With RPBE, we obtain for CsCl-type AuCs a volume of 49.2 Å³/atom. Measurements on it find a volume of 38.71 Å³/atom (diffraction).

Calculations on Ta₂CaO₆ in Pnma with revPBE+D3 yield a volume of 12.5 Å³/atom. Measurements on it find a volume of 12.41 Å³/atom (diffraction).

With rev-vdW-DF2, we obtain for Cu₃KS₂ in C2/m a ΔH_f of -0.52 eV/atom.

With AM05, we obtain for Rh₂Si in Pnma a net magnetic moment μ of 0.00 μ_B/atom.